crystal & symmetry & case & functional & remark & theoretical electronic band gap [eV] & measured \\
\hline
chalcopyrite silver indium ditelluride & - & - & M11 & - & 5.0 & band gap = 0.95 eV (300 K, thermal gap) \\
InZnI3 & C2/m & - & GW (G₀W₀@r²SCAN) & - & 4.0 & - \\
GeCl3 & R-3 & - & PBEsol0 & - & 5.5 & - \\
HfW4Si3C8 & P3m1 & -1.5% biaxial strain in the (0001) plane & DFT-HSE06 & - & 0.0 & - \\
In4SnC2Te & P-6m2 & - & WC & - & 0.0 & - \\
Zr2Ti4FeAs2 & Amm2 & - & DFT-HSE06 & - & 0.0 & - \\
HfZrTi2O8 & P422 & - & MN15 & - & 6.6 & - \\
Sn2SeTe & Cm & +1% uniaxial strain along [100] & B3LYP & - & 1.1 & - \\
TlInB2O6 & R-3 & -2% biaxial strain in the (11-20) plane & MS2 & - & 1.9 & - \\
CaIn2SiO6 & Cc & at 8 GPa & HSE12 & - & 4.4 & - \\
W5Mn & Cmmm & - & DFT-r2SCAN & - & 0.0 & - \\
tetragonal pentaerythritol (C5H12O4) & - & at 8 GPa & HSE06+D3 & - & 7.1 & - \\
NaBaHgBi & F-43m & +0.5% biaxial strain in the (111) plane & QSGW & - & 1.3 & - \\
W2MoSe4Te2 & P3m1 & - & HSE06+D3(BJ) & - & 1.2 & - \\
HfZr7N8O4 & Imm2 & - & SCAN & - & 2.1 & - \\
high tridymite (silicon dioxide) & - & - & PBEsol+D3 & - & 6.1 & SiO2 (phase not stated): band gap = 9.0 eV (indirect) \\
In4AlP4As & I-4m2 & - & B1WC & - & 1.5 & - \\
manganese monogermanide (MnGe) & P6/mmm & spins alternating (0001) planes & MVS & - & 0.0 & MnGe (P213): band gap = 0 eV (a metal, no gap) \\
C8H24Al2N2 & P21/c & - & HSE06+D3 & - & 6.5 & - \\
BaZnCu2P2 & P-3m1 & - & DFT-HSE06 & doubtful & 0.2 & - \\
Mn3Co3Ni2 & Immm & +3% biaxial strain in the (100) plane & DFT-HSE06 & - & 0.0 & - \\
Al4N2AsSb & P3m1 & at 20 GPa & DFT-PBEsol & - & 0.0 & - \\
C3HClTe3 & P21/c & - & HSE06+D3(BJ) & - & 1.5 & - \\
Mg2MnN3 & P-1 & -1% uniaxial strain along [001] & PBEsol+DMFT & - & 0.0 & - \\